{"formula": "CrGeTi", "sg": "P-62m, no. 189", "xc": "r2SCAN+rVV10", "volume per atom [Å³ per atom]": 14.9}
{"formula": "Cu2MnO4", "sg": "Imma", "xc": "r2SCAN+U", "volume per atom [Å³ per atom]": 10.1}
{"formula": "Co2F9K2", "sg": "P3m1, no. 156", "xc": "r2SCAN+U", "volume per atom [Å³ per atom]": 14.3}
{"formula": "BiLiS2", "sg": "R-3m, no. 166", "xc": "r2SCAN+D4", "volume per atom [Å³ per atom]": 21.2}
{"formula": "Ca2CuMnSi2", "sg": "P-4m2, no. 115", "xc": "r2SCAN meta-GGA", "volume per atom [Å³ per atom]": 20.0}
{"formula": "cesium strontium chloride", "sg": "R-3, no. 148", "xc": "r2SCAN+rVV10", "volume per atom [Å³ per atom]": 37.9}
{"formula": "Lu4O9Yb3", "sg": "C2/m, no. 12", "xc": "HSE06 hybrid DFT", "volume per atom [Å³ per atom]": 13.8}
{"formula": "sodium tetrafluoroberyllate", "sg": "R3, no. 146", "experiment": "Na2BeF4 (P21/c): volume 12.51 Å³/atom (diffraction)", "xc": "r2SCAN+rVV10", "volume per atom [Å³ per atom]": 17.1}
{"formula": "titanium difluoride", "sg": "Amm2, no. 38", "experiment": "TiF2 (Fm-3m): volume 11.42 Å³/atom (diffraction)", "xc": "r2SCAN+U", "volume per atom [Å³ per atom]": 11.6}
{"formula": "B4FeV2", "sg": "Immm, no. 71", "xc": "DFT (PBE)", "volume per atom [Å³ per atom]": 8.4}
{"formula": "KAu3Sn2", "sg": "C2/c", "xc": "r2SCAN meta-GGA", "volume per atom [Å³ per atom]": 28.4}
{"formula": "CuBr", "sg": "P42/m", "experiment": "CuBr (F-43m): volume 23.03 Å³/atom (diffraction)", "xc": "PBE+D3", "volume per atom [Å³ per atom]": 22.4}
{"formula": "Ag2Co2S5Sn", "sg": "C2, no. 5", "xc": "r2SCAN meta-GGA", "volume per atom [Å³ per atom]": 21.4}
{"formula": "InLiN2Zn", "sg": "P-4m2, no. 115", "xc": "r2SCAN+rVV10", "volume per atom [Å³ per atom]": 11.9}
{"formula": "GeIrS", "sg": "P21/c", "xc": "r2SCAN meta-GGA", "volume per atom [Å³ per atom]": 16.6}
{"formula": "CdAl2SeS3", "sg": "P1", "xc": "r2SCAN meta-GGA", "volume per atom [Å³ per atom]": 23.6}
{"formula": "As2PoTe2", "sg": "C2/m, no. 12", "xc": "r2SCAN+rVV10", "volume per atom [Å³ per atom]": 29.7}
{"formula": "BiF5Sr", "sg": "C2/c, no. 15", "xc": "DFT (PBE)", "volume per atom [Å³ per atom]": 15.1}
{"formula": "Br2CaCu2Te", "sg": "P-3m1, no. 164", "xc": "HSEsol", "volume per atom [Å³ per atom]": 26.7}
{"formula": "BaCaN2H2", "sg": "I4/mcm", "xc": "HSE06 hybrid DFT", "volume per atom [Å³ per atom]": 13.6}
{"formula": "GeHf3N", "sg": "Cmcm, no. 63", "xc": "r2SCAN+rVV10", "volume per atom [Å³ per atom]": 16.0}
{"formula": "Bi2IO4Pr", "sg": "P4/mmm, no. 123", "experiment": "volume 18.94 Å³/atom (diffraction)", "xc": "DFT (PBE)", "volume per atom [Å³ per atom]": 19.9}
{"formula": "Ba2Co2O5", "sg": "I4/mmm, no. 139", "xc": "r2SCAN meta-GGA", "volume per atom [Å³ per atom]": 13.8}
{"formula": "Al19Mn18Si17", "sg": "P4mm, no. 99", "xc": "r2SCAN meta-GGA", "volume per atom [Å³ per atom]": 12.0}